formula & space group & system & theory & calculated smallest direct gap [eV] & measured \\
\hline
4H-silicon carbide & - & relaxed from P63mc & GGA-PBEsol & 3.236 & SiC (cubic, F-43m): smallest direct gap 6.0 eV (300 K) \\
Ba2SrSi6N2O12 & P3 & at 3 GPa & r2SCAN meta-GGA & 5.723 & - \\
ordered MoSe0.5S1.5 & - & sheet, uniaxial strain of +1.2% parallel to the shortest primitive vector & HSE06@PBE & 2.244 & - \\
PbTiO2S & No. 99 & at 10 GPa & GW (G0W0 from PBE) & 2.392 & - \\
Ga8P7As & R3 & -2% biaxial strain in the (0001) plane & GGA-PBE & 0.262 & - \\
ordered WS1.25Se0.75 & No. 8 & Cm chemical order, 55% hetero-pairs & HSE06@PBE & 1.617 & - \\
InGa2AlO6 & No. 8 & - & GGA-PBE & 1.740 & - \\
cubic perovskite BTO & - & +1% [001] uniaxial strain & TASK & 2.597 & unstrained BaTiO3 (Pm-3m): band gap 3.41 eV (thermal gap from high-temperature equilibrium conductivity (above 600 C), conductivity minimum vs PO2) \\
pyrochlore Y2Hf2O7 & Fd-3m & at 8 GPa & GGA-PBE & 3.136 & - \\
cadmoselite (cadmium selenide) & - & +3% [11-20] uniaxial strain & HSE06@PBE & 1.463 & unstrained CdSe (α, P63mc): band gap 1.74 eV (298 K) \\
Zr3Cl4F2 & - & sheet, uniaxial strain ε_yy = +0.75%, y in-plane and ⊥ shortest lattice vector & HSE06@PBE & 1.899 & - \\
LuNbO4 & P-4m2 & - & HSE06 hybrid DFT & 3.409 & - \\
Sr2ZrTiO6 & P4mm & at 4 GPa & r2SCAN meta-GGA & 3.114 & - \\
antimony pentaselenide & No. 43 & - & MS2 & 1.508 & - \\
Al5GaN6 & No. 157 & -4.5% [0001] uniaxial strain & GGA-PBEsol & 3.587 & - \\
ordered Hg0.5Zn0.5Te & No. 156 & - & B3PW91 & 1.000 & - \\
LiInHf2O6 & Pmm2 & - & GGA-PBEsol & 2.303 & - \\
cubic perovskite CsCdF3 & Pm-3m & +2% uniaxial strain along [110], other dimensions held & GGA-PBE & 4.067 & - \\
CdZnSe2 & P-3m1 & - & HSE06 hybrid DFT & 1.903 & CdZnSe2 (alloy, F-43m): band gap 2.1 eV (experimental value quoted from Adachi's 2009 compilation) \\
AlBN2 & No. 187 & - & rVV10 & 2.354 & - \\
Ga3Al3As2Sb4 & No. 8 & - & HSE06@PBE & 1.002 & - \\
ordered Ga0.8Al0.2As & No. 119 & fixed Ga4AlP5 cell & GGA-PBE & 1.276 & Ga0.8Al0.2As (alloy, F-43m): band gap 1.7 eV (film, host layers of quantum well solar cell) \\
Al4PAs2Sb & No. 8 & - & HSE06 hybrid DFT & 1.690 & - \\
fluorite-type silica & - & - & DFT-LDA & 1.844 & SiO2 (P42/mnm): optical gap 8.75 eV (single crystal, 290 K, optical absorption threshold) \\
GeSiO4 & P21 & - & GW (G0W0 from PBE) & 7.722 & - \\
AsSb3STe5 & No. 160 & - & HSE06 hybrid DFT & 0.499 & - \\
MgAl2ZrO6 & No. 155 & at 6 GPa & PBE+D2 & 3.804 & - \\
ordered AlP0.5Sb0.5 & No. 160 & -2% [0001] uniaxial strain & HSE06@PBE & 1.016 & - \\
zinc-blende gallium arsenide & - & - & r2SCAN meta-GGA & 0.935 & band gap 1.42 eV (300 K, bulk) \\
CdZn5S6 & No. 156 & - & PBE0@PBE & 3.488 & - \\
LaLuAl2O6 & No. 121 & - & HSE06@PBE & 5.612 & - \\
CsInHf2O6 & P4/mmm & at 9 GPa & HSE06@PBE & 1.887 & - \\